First-principles data

* BaAu<sub>2</sub>GeSe<sub>4</sub> (space group I222, orthorhombic): DFT-PBEsol mean atomic volume 26.9 Å³ per atom
* TaRhPt (space group Imm2, orthorhombic): DFT-r2SCAN E<sub>form</sub> -0.65 eV per atom
* W<sub>3</sub>Rh<sub>5</sub> (space group Amm2, orthorhombic): N12 (remark: doubtful: the average over energy may be far from the value at the Fermi level itself, and can even change the other way) D(E) averaged from about 0.2 eV below to about 0.2 eV above E<sub>F</sub> 0.852 states/eV per atom
* AgAlO2 (space group Pna21), +3% uniaxial strain along [001]: DFT-PBEsol (remark: doubtful) mean clamped-ion dielectric constant 4.565, zero-frequency electronic refractive index (directional average) 2.137
* AuCuInGaTe<sub>4</sub> (space group I-4, tetragonal): optB88-vdW calculated band gap 0.00 eV
* LaH<sub>2</sub>I (space group P-3m1, trigonal): DFT (LDA) E<sub>form</sub> -1.18 eV per atom
* ScPd<sub>4</sub>Au (space group F-43m, cubic): DFT-PBEsol E<sub>form</sub> -0.47 eV per atom
* Fe6AlGaGe4 (space group Immm): DFT-PBEsol enthalpy of mixing ΔH<sub>mix</sub> from the P6/mmm end members Fe<sub>3</sub>GaGe<sub>2</sub> and Fe<sub>3</sub>AlGe<sub>2</sub> -0.542 meV/atom, Poisson's ratio from the Hill-averaged bulk and shear moduli 0.266, longitudinal sound speed in the polycrystalline material 6.277 km/s, aggregate shear-wave velocity V<sub>S</sub> 3.546 km/s, elastic-constant Debye temperature T<sub>D</sub> 488.5 K
* MoPt<sub>2</sub>Au<sub>2</sub> (space group P-3m1, trigonal): EAM (force field) (remark: without LO-TO splitting) maximum zone-center phonon frequency (no LO-TO splitting) 189 cm^-1
* Sc<sub>3</sub>Au<sub>2</sub>Zn<sub>3</sub> (space group P-62m, hexagonal): TM (remark: doubtful: it includes the strain energy of another functional's geometry) E<sub>form</sub> -0.42 eV per atom
* TiZn<sub>2</sub> (space group P-62m, hexagonal): DFT-r2SCAN E<sub>form</sub> -0.21 eV per atom
* Mg<sub>2</sub>Al<sub>2</sub>Se<sub>5</sub> (space group P-3m1, trigonal): rVV10 lowest zone-center optical phonon frequency (negative if imaginary) 35.60 cm^-1
* Zr<sub>3</sub>Si<sub>5</sub> (space group P-62m, hexagonal): DFT-PBEsol E<sub>form</sub> -0.69 eV per atom
* Ti<sub>2</sub>S<sub>2</sub>SeTe (space group P3m1, trigonal): BEEF-vdW D(E) averaged from about 0.2 eV below to about 0.2 eV above E<sub>F</sub> 0.436 states/eV per atom
* SrTiPd<sub>2</sub>Al (space group I-4m2, tetragonal): DFT-HSE06 D(E) averaged from about 0.2 eV below to about 0.2 eV above E<sub>F</sub> 0.901 states/eV per atom, single-crystal elastic constant C11 60.90 GPa, single-crystal elastic constant C12 104.0 GPa, single-crystal elastic constant C13 63.75 GPa, single-crystal elastic constant C33 102.3 GPa, single-crystal elastic constant C44 20.15 GPa
* Ir<sub>4</sub>Sn<sub>3</sub>Pb<sub>5</sub> (space group P-43m, cubic): vdW-DF3-opt1 mean atomic volume 23.2 Å³ per atom
* 3R-WS2 (space group R3m), -0.5% uniaxial strain along [11-20]: rev-vdW-DF2 ΔE vs. the undeformed cell 0.355 meV/atom, axial stress under uniaxial loading (tensile positive) -1.164 GPa
* InAl<sub>2</sub>BAs<sub>4</sub> (space group P3m1, trigonal), on the lattice of InAl2BP4: DFT-r2SCAN mean nearest-neighbor separation 2.265 angstrom, first-shell ⟨d⟩ at the As site 2.312 angstrom
* FeB<sub>4</sub> (space group Pnnm, orthorhombic): DFT-PBEsol calculated band gap 0.00 eV [measured: band gap 0 eV (a metal, no gap)]
* Cu<sub>2</sub>ZnGeSeSTe<sub>2</sub> (space group Cm, monoclinic): MACE-MPA-0 (machine-learned potential) mean atomic volume 24.4 Å³ per atom
* BaSr<sub>2</sub>CaTe<sub>4</sub> (space group P2/m, monoclinic), +1% biaxial strain in the (100) plane: DFT-r2SCAN longest center-to-vertex distance in the Te coordination polyhedron 3.438 angstrom, ε<sub>⊥</sub> (normal to the (100) plane) -0.883 %
* Nb<sub>10</sub>PbSi (space group C2/m, monoclinic): SevenNet-0 (machine-learned potential) compression modulus 164 GPa
* NiRhSi<sub>4</sub> (space group P4/mmm, tetragonal): HSE03 calculated band gap 0.00 eV
* TiRh<sub>2</sub>Si (space group Fmmm, orthorhombic): DFT-r2SCAN mean atomic volume 13.6 Å³ per atom
* Mg<sub>3</sub>La (space group Pm-3m, cubic): DFT-PBEsol D(E) averaged from about 0.2 eV below to about 0.2 eV above E<sub>F</sub> 1.159 states/eV per atom, Fermi-surface average of v<sub>F</sub> 3.118 10⁵ m/s, directionally averaged bare plasma frequency 3.768 eV, orientationally averaged ρλ figure of merit 13.72 10⁻¹⁶ Ω m²
* Y<sub>2</sub>Zr<sub>2</sub>O<sub>7</sub> (space group C2/m, monoclinic): DD-RSH-CAM calculated band gap 7.56 eV
* anatase TiO<sub>2</sub> (space group I4<sub>1</sub>/amd, tetragonal), -1% biaxial strain in the (100) plane: DFT-PBEsol mean atomic volume 11.2 Å³ per atom [measured: unstrained TiO2 (I41/amd): volume 11.35 Å³/atom (298 K, diffraction)]
* Hf<sub>3</sub>Se<sub>2</sub> (space group I4/mmm, tetragonal): r²SCAN+rVV10 lowest zone-center optical phonon frequency (negative if imaginary) 73.29 cm^-1
* MoGe<sub>2</sub>C<sub>3</sub> (space group P3m1, trigonal): DFT-PBEsol single-crystal elastic constant C33 418.3 GPa, single-crystal elastic constant C44 85.27 GPa, Poisson's ratio from the Hill-averaged bulk and shear moduli 0.268, longitudinal sound speed in the polycrystalline material 7.349 km/s, aggregate shear-wave velocity V<sub>S</sub> 4.137 km/s, elastic-constant Debye temperature T<sub>D</sub> 595.5 K
* Cu<sub>3</sub>Ni (space group Pmm2, orthorhombic): MS-PBEl D(E) averaged from about 0.2 eV below to about 0.2 eV above E<sub>F</sub> 0.545 states/eV per atom, Fermi-surface average of v<sub>F</sub> 4.428 10⁵ m/s
* BaIn<sub>2</sub> (space group P6<sub>3</sub>/mmc, hexagonal): DFT-PBEsol E<sub>form</sub> -0.52 eV per atom
* SrSi2-type BaSi<sub>2</sub>, +1.5% uniaxial strain along [001], other dimensions held: DFT-HSE06 lowest zone-center optical phonon frequency (negative if imaginary) 54.93 cm^-1